LDA run on tetragonal Li2GeCl4 (I4/mmm, tetragonal), in the unit cell of Li2GeBr4 finished: theoretical energy gap = 1.84 eV
HSE06 run on orthorhombic iridium(IV) fluoride (Fdd2, orthorhombic) finished: theoretical energy gap = 1.76 eV
r²SCAN run on Cd3Mg5S4Se4 (P3m1) finished: theoretical energy gap = 1.89 eV
BEEF-vdW run on triclinic C8H6N2O2S4 (P-1, triclinic) finished: theoretical energy gap = 1.36 eV
HSE06 run on bridgmanite (magnesium metasilicate) (Pnma, orthorhombic) finished: theoretical energy gap = 7.97 eV; vs observed: MgSiO3 (enstatite, Pbca): band gap 8.8 eV (300 K, normal-incidence specular reflectance)
HSE06 run on orthorhombic ScInO3 (Pmn21, orthorhombic), in the unit cell of YScO3 finished: theoretical energy gap = 3.46 eV
PBEsol run on orthorhombic lanthanum(III) oxide (Pnma, orthorhombic) finished: theoretical energy gap = 2.37 eV; vs observed: La2O3 (P-3m1): band gap 5.5 eV (optical edge)
PBE0-1/3 run on trigonal Cd5ZnSSe5 (P3m1, trigonal), (0001) in-plane biaxial strain of -2% finished: theoretical energy gap = 2.74 eV
HSE06 run on hexagonal NbZrN2 (P-6m2, hexagonal) finished: theoretical energy gap = 0.00 eV
vdW-DF-cx run on rhombohedral SrAsH (R3m, rhombohedral), +1.5% equibiaxial strain in (0001), other strain components zero finished: theoretical energy gap = 0.70 eV
HSE06 run on trigonal BaCaHg2As2 (P-3m1, trigonal) finished: theoretical energy gap = 0.00 eV
WC run on monoclinic ScAlTa2O8 (P2, monoclinic), in the unit cell of LuAlTa2O8 finished: theoretical energy gap = 3.39 eV
optB88-vdW run on Sc2VAsO8 (Amm2), +2.25% biaxial strain in the (001) plane finished: theoretical energy gap = 3.23 eV
PBEsol run on Ti4GaC3 (P63/mmc), +1% biaxial strain in the (0001) plane finished: theoretical energy gap = 0.00 eV
HSE06 run on tetragonal Pb2ZrSnO6 (P4/mmm, tetragonal) finished: theoretical energy gap = 3.59 eV
MS-B86bl run on monoclinic WTi2Ge2Si4 (C2/m, monoclinic) finished: theoretical energy gap = 0.00 eV
HSE06 run on rhombohedral thallium antimony ditelluride (R-3m, rhombohedral), under 3 GPa finished: theoretical energy gap = 0.15 eV
r²SCAN0 run on tetragonal RbAlS2 (P42/m, tetragonal) finished: theoretical energy gap = 4.96 eV
HSE06 run on trigonal CeAg3As2 (P-3m1, trigonal), in the unit cell of CeAg3Sb2 (remark: doubtful) finished: theoretical energy gap = 0.31 eV
LDA run on orthorhombic Ca2Ti2S3O3 (Fmm2, orthorhombic) finished: theoretical energy gap = 0.36 eV
HSE12s run on trigonal La3Y2LuO9 (P3m1, trigonal), (10-10) in-plane biaxial strain of -0.75% finished: theoretical energy gap = 5.16 eV
LDA run on 2H-tungsten disulphide (P63/mmc, hexagonal), shear strain of +3.6% between the [1-100] and [0001] directions finished: theoretical energy gap = 1.02 eV; vs observed: unstrained WS2 (2H, P63/mmc): band gap 1.3 eV (bulk)
WC run on tetragonal calcium acetylide (I4/mmm, tetragonal), (110) in-plane biaxial strain of -2.4% finished: theoretical energy gap = 0.98 eV
LDA run on CuMgAlSe3 (Cm), on the lattice of CuCdAlSe3 finished: theoretical energy gap = 0.46 eV
HSEsol run on wolframite nickel(II) tungstate, udud magnetic order finished: theoretical energy gap = 3.73 eV; vs observed: NiWO4 (wolframite, P2/c): band gap 2.97 eV
PBE0@PBE run on kyanite (Al2SiO5) (P-1) finished: theoretical energy gap = 8.48 eV; vs observed: band gap 9.4 eV (kyanite, 300 K, normal-incidence specular reflectance)
HSE06 run on monoclinic aluminium sulphide (Cm, monoclinic) finished: theoretical energy gap = 2.86 eV; vs observed: Al2S3 (P61): band gap 4.1 eV
HISS run on rhombohedral Pd3Cu2 (R-3m, rhombohedral), in the unit cell of Ni3Cu2 finished: theoretical energy gap = 0.00 eV
N12 run on hexagonal BaPdSe3 (P63/mmc, hexagonal) finished: theoretical energy gap = 0.00 eV
HSE06 run on MnRh2WO8 (Cmmm), -3.6% biaxial strain in the (100) plane, other dimensions held finished: theoretical energy gap = 0.00 eV
HSE06 run on rhombohedral lanthanum orthoferrite, +2% strain along [11-20], no Poisson relaxation (remark: doubtful: the cells may differ in a second way, such as a distortion that only some of them made, so their differences needn't come from the stated change) finished: theoretical energy gap = 1.92 eV
LDA run on hexagonal ZrCu2Sn (P63/mmc, hexagonal), (0001) in-plane biaxial strain of -3.6% finished: theoretical energy gap = 0.00 eV